First-principles data

| crystal | space group | case | theory | remark | result | measured |
|---|---|---|---|---|---|---|
| ordered GaTe0.5Se0.5 | P-6m2, No. 187 | biaxial ε∥ = -2.4%, (0001) plane | HSE06 | - | computed band gap 1.36 eV | GaTe0.5Se0.5 (alloy, monoclinic, C2/m): band gap = 1.8 eV (nanostructure, photoluminescence) |
| MgSiCSe | R3m, No. 160 | - | PBEsol | doubtful: the gap is so narrow that the bands may be inverted | conduction-band effective mass 0.12 m_e | - |
| PbSnAs2 | R3m, No. 160 | - | PBE | - | D_calc 5.500 g/cm3; average nearest-neighbor distance ⟨dNN⟩ 2.690 Å; a 4.222 Å; c-axis length 27.92 Å; mean first-shell distance ⟨R⟩ for the As site 2.738 Å | - |
| Ga2AlN3 | Cm, No. 8 | biaxial ε∥ = -1.5%, (100) plane | HSE06@PBE | - | computed smallest valence-to-conduction band gap at the same k-point 3.765 eV | Ga2AlN3 (alloy, P63mc): band gap = 4.09 eV (film, photoluminescence peak) |
| ScGaN2 | P4/mmm | on the lattice of ScInN2 | LDA | - | elastic modulus C44 130.5 GPa | - |
| lutetium disilicide (LuSi2) | P6/mmm, No. 191 | biaxial ε∥ = +1%, (0001) plane | PBE | - | a 4.137 Å; c-axis length 3.753 Å; D_calc 6.899 g/cm3; average nearest-neighbor distance ⟨dNN⟩ 2.605 Å; shortest Lu nearest-neighbour distance 3.038 Å; longest Lu bond length in the first coordination shell 3.038 Å | unstrained LuSi2 (P6/mmm): a = 3.75, c = 4.05 Å (diffraction); unstrained LuSi2 (phase not stated): density = 7.81 g/cm³ (X-ray density) |
| trimanganese tellurate (Mn3TeO6) | R-3, No. 148 | biaxial ε∥ = -2%, (0001) plane | MACE-MPA-0 (machine-learned potential) | not the ground state | total energy per atom referenced to zero strain 6.562 meV/atom; mean biaxial stress (tension positive) -4.140 GPa | - |
| ordered PbS0.4Se0.6 | C2/m, No. 12 | - | PBEsol | - | a 14.10 Å; b-axis lattice constant 4.254 Å; c-axis length 10.41 Å; D_calc 8.167 g/cm3; average nearest-neighbor distance ⟨dNN⟩ 2.980 Å; lattice angle β of the conventional cell 119.5 deg | - |
| cerium monoxide (CeO) | R3m, No. 160 | - | PBE | not the ground state | maximum local spin moment 1.073 Bohr magnetons | - |
| GdYbAl2O6 | P-3m1, No. 164 | pressure: 5 GPa | r2SCAN+rVV10 | 4f moments left out | net magnetization 0.70 μ_B/atom | - |
| YAgGe | P-62m, No. 189 | [11-20] axis strained uniaxially by -1% | r2SCAN | doubtful: the k-mesh, or the interpolation on it, may be too coarse | electronic DOS in a window of about ±0.2 eV centered on the Fermi energy 0.101 states/eV per atom | - |
| ordered Ge0.25Si0.75 | P2/m, No. 10 | (001) in-plane biaxial strain of +2.4%, no out-of-plane cell relaxation | HSE06@PBE | doubtful: a single step from semilocal orbitals may not be sound here | computed smallest valence-to-conduction band gap at the same k-point 0.724 eV | - |
| ScHfFe4 | F-43m, No. 216 | (110) in-plane biaxial strain of +3%, no out-of-plane cell relaxation | PBEsol | doubtful | total energy per atom referenced to zero strain 26.10 meV/atom | - |
| GaScBN3 | P3m1, No. 156 | - | PBE | - | ΔHf -0.60 eV per atom | - |
| orthorhombic tridymite (silicon(IV) oxide) | C222_1, No. 20 | biaxial ε∥ = -1%, (001) plane | PBEsol | - | longest O bond length in the first coordination shell 1.622 Å; ε⊥ (normal to the (001) plane) 0.052 % | - |
| Ti2AlSn | P6_3/mmc, No. 194 | - | PET-OMat-S (machine-learned potential) | - | lowest ω_opt(Γ) (< 0 if imaginary) 34.82 1/cm | - |